Within r2SCAN, Be2O5Sr3 (P21/c, monoclinic) is found to have an energy of formation of -2.98 eV per atom. Within PBE, AuGaHf (P-6m2, hexagonal) is found to have an energy of formation of -0.51 eV per atom. Cu4TiS4 (I-42m) was studied in r2SCANh, where its energy of formation equals -0.78 eV per atom. Cl2MoO (C2/m, monoclinic) was studied in r2SCAN+rVV10, where its energy of formation equals -1.57 eV per atom. In experiments on it, the formation enthalpy is -126 kcal/mol (298 K). Within r2SCAN, Li2TiSiO5 (P-1) is found to have an energy of formation of -2.90 eV per atom. CuLiS4Sc2 (C2/m, monoclinic) was studied in r2SCAN, where its energy of formation equals -1.69 eV per atom. BEuRh (P4/nmm, tetragonal) was studied in r2SCAN, where its energy of formation equals -0.54 eV per atom. BiEuLi (Pnma, orthorhombic) was studied in r2SCAN, where its energy of formation equals -0.97 eV per atom. F7GaLiMn (C2, monoclinic) was studied in r2SCAN+U, where its energy of formation equals -2.91 eV per atom. Within r2SCAN+U, H2O10P3V (P21/c, monoclinic) is found to have an energy of formation of -2.23 eV per atom. Within r2SCAN, Nb5Ni4P4 (I4/m, tetragonal) is found to have an energy of formation of -0.93 eV per atom. PuNi3-type Fe3Gd was studied in r2SCAN, where its energy of formation equals -0.01 eV per atom. Experiment gives it a formation enthalpy of -37.2 kJ/mol (298 K, solution calorimetry in molten Al).